DFT results

Formula & Symmetry & System & Theory & Remark & Result & measured \\
\hline
Y$_{2}$CO(10$\bar{1}$0) slab & R$\bar{3}$m, rhombohedral & 6.0 Å thick & DFT (PBEsol) & - & vacuum work function 3.45 eV & - \\
CuAu & - & (110) thin film, ≈10 Å thick, Au → Ti substitution at the outermost Au sites & DFT (PBE) & doubtful & N(E) within ~0.2 eV of E$_{F}$ 0.992 states/eV per atom & - \\
orthorhombic ZnSiN$_{2}$(010) slab & - & 9.4 Å thick & PBE+D3(BJ) & - & CBM depth below vacuum 3.52 eV & - \\
Al$_{4}$CuRu & P2$_{1}$/m, monoclinic & - & SevenNet-l3i5 (machine-learned potential) & - & lowest optical phonon frequency at Γ (imaginary shown as negative) 74.54 cm-1 & - \\
CdSe & - & (10$\bar{1}$0) thin film, ≈8 Å thick, Se → S substitution at the outermost Se sites & rVV10 & - & valence band maximum below the vacuum level 6.05 eV & - \\
TiMgN$_{2}$(001) slab & Pnma, orthorhombic & 10.7 Å thick & PBE+rVV10L & doubtful: it includes the strain energy of another functional's geometry & surface energy σ 1.59 J/m^2 & - \\
Zn$_{2}$MgTe$_{3}$ & - & (100) thin film, ~11 Å thick ({110} of the parent cubic lattice), outermost Te replaced by Se & hybrid DFT (HSE06) & - & valence band maximum below the vacuum level 5.98 eV & - \\
Sn$_{4}$Cu(110) slab & Ccce, orthorhombic & 8.3 Å thick & WC & - & surface energy σ 0.61 J/m^2 & - \\
ordered Sr$_{0.5}$Ca$_{0.5}$O & R$\bar{3}$m, rhombohedral & N dopant on an O site, sublattice concentration 1/14 & SevenNet-l3i5 (machine-learned potential) & - & substitution energy E$_{sub}$ 5.45 eV & - \\
Hg3O2Cl2 & P21/c & - & DFT (PBE) & - & volume 21.0 Å^3/atom & volume 19.60 Å³/atom (diffraction) \\
PtFeSi$_{2}$ & P2$_{1}$, monoclinic & - & DFT (PBE) & - & minimum interatomic distance 2.407 Å & - \\
zinc-blende GaP & F-43m & neutral H interstitial, 32-atom cell & DFT (PBE) & - & maximum atomic displacement in the host lattice 0.506 Å & - \\